Simulation summary

[HSE] monoclinic GaAlBAs3 in Cm, No. 8, (010) facet, 7.5 Å thick: computed smallest direct gap = 1.251 eV
[HSE] BeZn2S3 in Imm2, (010) surface, 16.5 Å film: computed smallest direct gap = 4.030 eV
[HSE] La2SnSe5 in Pbam, (100) surface, 8.1 Å film: computed smallest direct gap = 1.087 eV
[HSE06+D3] monoclinic Hf3SnSe8 in P2/m, No. 10: computed smallest direct gap = 0.867 eV
[r²SCAN] orthorhombic ordered GaP0.2Sb0.8 in Imm2, No. 44: computed smallest direct gap = 0.312 eV
[HSE] Rb2AgTaS4 in Fddd, (010) surface, 6.8 Å film: computed smallest direct gap = 3.467 eV
[HSE12s] orthorhombic WSSe in Pmma, No. 51, atomically thin sheet, layer number N = 1: computed smallest direct gap = 2.042 eV, hole mass (harmonic mean over directions) = 0.369 m_e [experimental value: WSSe (alloy, P63/mmc): optical gap = 1.77 eV (1 layer, micro-photoluminescence peak)]
[MGGAC] TlSe-type KInS2 in I4/mcm, (101) surface, 12.6 Å film: computed smallest direct gap = 3.260 eV
[HSE] orthorhombic Cd3Zn2SeTe4 in Imm2, No. 44, (010) facet, 8.8 Å thick: computed smallest direct gap = 2.065 eV
[HISS] monoclinic Bi2AsS2 in C2/m, No. 12: computed smallest direct gap = 0.963 eV
[GGA-PBEsol] monoclinic thallium(III) selenide (Tl2Se3) in C2/c, No. 15, (010) facet, 6.3 Å thick: computed smallest direct gap = 0.655 eV
[GGA-PBEsol] tetragonal BeCu2I4 in I-42m, No. 121, (101) facet, 5.3 Å thick: computed smallest direct gap = 2.887 eV
[N12-SX] rhombohedral NaAcTe2 in R-3m, No. 166, (11-20) facet, 7.1 Å thick: computed smallest direct gap = 1.845 eV
[DFT-LDA] monoclinic In2Ga4Te3Se3 in Cm, No. 8: computed smallest direct gap = 0.786 eV
[HSE] rhombohedral Cs2SnHgBr6 in R-3, No. 148, (10-10) facet, 9.2 Å thick (remark: doubtful: the cells may differ in a second way, such as a distortion that only some of them made, so their differences needn't come from the stated change): computed smallest direct gap = 3.146 eV
[HSE] rhombohedral RbLi2InCl6 in R-3, No. 148, (11-20) facet, 6.4 Å thick: computed smallest direct gap = 4.770 eV
[GGA-PBEsol] orthorhombic magnesium orthogermanate (Mg2GeO4) in Pbam, No. 55, (010) facet, 18.0 Å thick: computed smallest direct gap = 3.211 eV [experimental value: Mg2GeO4 (spinel, Fd-3m): optical gap = 5.1 eV (film, spectroscopic ellipsometry)]
[HSE] orthorhombic RbTlAu2I4 in I222, No. 23: computed smallest direct gap = 3.737 eV
[HISS+SOC] trigonal MgBeZnTe3 in P3m1, No. 156: computed smallest direct gap = 2.849 eV, hole mass (harmonic mean over directions) = 0.285 m_e
[HISS] Cd5SSe4 in I-4m2, (100) surface, 8.5 Å film: computed smallest direct gap = 2.631 eV
[vdW-DF2] cubic strontium nitride fluoride (Sr2NF) in Fd-3m, No. 227, (001) facet, 13.2 Å thick: computed smallest direct gap = 0.612 eV
[HSE] NiSeS in P213, (001) surface, 5.7 Å film (remark: doubtful): computed smallest direct gap = 1.431 eV
[rev-vdW-DF2] monoclinic BaAgBiS3 in P21/m, No. 11, (100) facet, 8.2 Å thick: computed smallest direct gap = 0.183 eV
[HSEsol] monoclinic KTlO in C2/m, No. 12, (010) facet, 3.6 Å thick: computed smallest direct gap = 2.534 eV
[r2SCAN+rVV10] cubic TiMnPtAl in F-43m, No. 216: computed smallest direct gap = 0.692 eV
[DFT-LDA] tetragonal lithium cyanamide (Li2CN2) in I4/mmm, No. 139: computed smallest direct gap = 3.375 eV
[HSEsol] monoclinic HgPb2Br4 in C2/m, No. 12, (110) facet, 8.4 Å thick: computed smallest direct gap = 3.220 eV
[DFT-LDA] monoclinic ordered PtS0.5Se1.5 in Cm, No. 8, atomically thin sheet, 2 layers thick: computed smallest direct gap = 0.786 eV
[HISS] Na3H2I, slab model of the (100) surface, slab thickness of about 9 Å, indexed in the ordered cell, Na atoms nearest the surface replaced with K: computed smallest direct gap = 4.245 eV
[HSEsol] GaBr2, (001) film, about 10 Å thick: computed smallest direct gap = 3.969 eV
[HISS+SOC] rhombohedral HgGa4P4Se in R3m, No. 160: computed smallest direct gap = 1.933 eV
[vdW-DF3-opt2] orthorhombic bismuth indate (BiInO3) in Pnma, No. 62: computed smallest direct gap = 2.549 eV